DFT results

vanadium nickel phosphide (VNiP) (space group P-62m, No. 189); DFT-r2SCAN; bulk modulus: 201 GPa
Cs2K7Br9 (space group Amm2); r²SCAN+rVV10; formation energy: -1.91 eV/atom
hafnium titanium oxide (Hf2TiO6) (space group Pca2_1, No. 29), spin-unpolarized; DFT-HSE06; volume: 10.5 Å³/atom
yttrium copper antimonide (Y3Cu3Sb4) (space group I-43d, No. 220); evGW0 from PBE; least direct gap by evGW0: 0.73 eV
vacancy-ordered double perovskite cesium tellurium bromide; DFT-PBE; volume: 40.4 Å³/atom [lab value: volume 35.85 Å³/atom (diffraction)]
copper gallium aluminum selenide (Cu2GaAlSe4) (space group P222_1, No. 17); DFT-HSE06; theoretical band gap: 1.80 eV [lab value: CuAl0.5Ga0.5Se2 (alloy): band gap 2.21 eV (single crystal, 10 K, from A exciton series, wavelength-modulated reflectivity)]
Li7Rh6IrB4 (space group Cmmm); DFT-r2SCAN; magnetic moment: 0.00 μB/atom
nickel platinum oxide (Ni5Pt2O10) (space group C2/m, No. 12); r²SCAN+U; largest atomic moment: 1.68 μB; magnetisation: 0.00 T; lead of parallel spins over the best other order: -52 meV per magnetic atom
indium monosulfide (space group C2/m, No. 12); DFT-PBE; volume: 28.2 Å³/atom [lab value: InS (Pnnm): volume 23.29 Å³/atom (diffraction)]
potassium palladium bromide (K2PdBr5) (space group C2/m, No. 12); DFT-HSE06; theoretical band gap: 0.93 eV
lutetium tantalate (space group I4_1/a, No. 88); DFT-r2SCAN; magnetic moment: 0.00 μB/atom
Hf3Mo2Ir3 (space group P63/mcm); DFT-PBE; formation energy: -0.58 eV/atom
Lu2O5S (space group Cc, No. 9); DFT-r2SCAN; volume: 12.2 Å³/atom
LiSbS2 (space group Pna2_1, No. 33); DFT-r2SCAN; theoretical band gap: 0.73 eV
Li2FeSiO4 (space group Pmn21); DFT-PBE; volume: 10.6 Å³/atom [lab value: volume 10.44 Å³/atom (diffraction)]
lead tin sulfide (PbSnS2) (space group P2_1/m, No. 11); DFT-r2SCAN; magnetic moment: 0.00 μB/atom